Simulation summary

compound & symmetry & case & method & result & expt. \\
\hline
HfSi$_{2}$N$_{4}$ & Cc, no. 9 & [100] axis strained uniaxially by -1.2% & GGA-PBE & a 6.195 Å; unit cell dimension b 9.714 Å; unit cell dimension c 5.728 Å; ρ$_{calc}$ 6.360 g cm⁻³; average nearest-neighbor distance 1.766 Å; distance from silicon to the closest atom in its first coordination shell 1.672 Å & - \\
Sr5NiCr4O14 & C2/m & - & PBE+U & a 9.811 Å; unit cell dimension b 5.614 Å; unit cell dimension c 11.75 Å; cell angle beta (conventional cell) 90.10 deg & - \\
HfZrTi$_{2}$O$_{8}$ & Pm, no. 6 & - & GGA-PBE & a 4.747 Å; unit cell dimension b 3.129 Å; unit cell dimension c 9.514 Å; ρ$_{calc}$ 5.798 g cm⁻³; average nearest-neighbor distance 2.002 Å; cell angle beta (conventional cell) 90.06 deg & - \\
SnSiO$_{4}$ & I4$_{1}$md, no. 109 & (001) biaxial strain, ε = +1.2% & r²SCAN & a 6.448 Å; unit cell dimension c 5.864 Å; ρ$_{calc}$ 5.744 g cm⁻³; average nearest-neighbor distance 1.811 Å; distance from tin to the closest atom in its first coordination shell 2.031 Å; maximum first-shell bond length around tin 2.047 Å & - \\
BaFe$_{4}$O$_{6}$ & C2/m, no. 12 & - & PBE+U & a 5.724 Å; unit cell dimension b 5.739 Å; unit cell dimension c 8.306 Å; cell angle beta (conventional cell) 90.20 deg & - \\
Mg$_{4}$GdZn$_{8}$ & C2/m, no. 12 & - & PBE+U & a 10.77 Å; unit cell dimension b 9.309 Å; unit cell dimension c 5.458 Å; cell angle beta (conventional cell) 120.2 deg & - \\
PrNi4B & P6/mmm & - & GGA-PBE & a 5.070 Å; unit cell dimension c 6.984 Å & a = 5.065 Å (298 K) \\
CsH$_{2}$PO$_{4}$ & P2$_{1}$, no. 4 & (001) biaxial strain, ε = -2.4% & GGA-PBEsol & a 4.757 Å; unit cell dimension b 6.116 Å; unit cell dimension c 8.001 Å; ρ$_{calc}$ 3.387 g cm⁻³; average nearest-neighbor distance 1.444 Å; distance from phosphorus to the closest atom in its first coordination shell 1.517 Å & CsH2PO4 (P21): a = 7.904, b = 6.316, c = 4.895 Å (on the paper's own axes); unstrained CsH2PO4 (monoclinic, P21/m): density = 3.2 g/cm³ \\
RuMo4 & I4/mmm & at 3 GPa & GGA-PBE & a 2.700 Å; unit cell dimension c 21.23 Å; ρ$_{calc}$ 10.41 g cm⁻³; average nearest-neighbor distance 2.700 Å; distance from ruthenium to the closest atom in its first coordination shell 2.700 Å; maximum first-shell bond length around ruthenium 2.713 Å & - \\
anatase TiO$_{2}$ & I4$_{1}$/amd, no. 141 & (001) biaxial strain, ε = -3% & GGA-PBEsol & a 3.660 Å; unit cell dimension c 10.05 Å; ρ$_{calc}$ 3.939 g cm⁻³; average nearest-neighbor distance 1.895 Å; distance from oxygen to the closest atom in its first coordination shell 1.895 Å; maximum first-shell bond length around oxygen 2.023 Å & unstrained TiO2 (anatase, I41/amd): a = 3.78, c = 9.49 Å, density = 3.9 g/cm³ (specific gravity) \\
NbAg & P4/nmm, no. 129 & (001) biaxial strain, ε = +0.5% & r²SCAN & a 3.439 Å; unit cell dimension c 6.086 Å; ρ$_{calc}$ 9.263 g cm⁻³; average nearest-neighbor distance 2.795 Å; distance from silver to the closest atom in its first coordination shell 2.815 Å; maximum first-shell bond length around silver 3.439 Å & - \\
molybdenum rhenium sulfide Mo₃ReS₈ & Imm2 & -2.4% axial strain in the [100] direction & PBE+D3(BJ) & a 3.058 Å; unit cell dimension b 24.23 Å; unit cell dimension c 5.479 Å; ρ$_{calc}$ 5.975 g cm⁻³; average nearest-neighbor distance 2.386 Å; distance from molybdenum to the closest atom in its first coordination shell 2.384 Å & - \\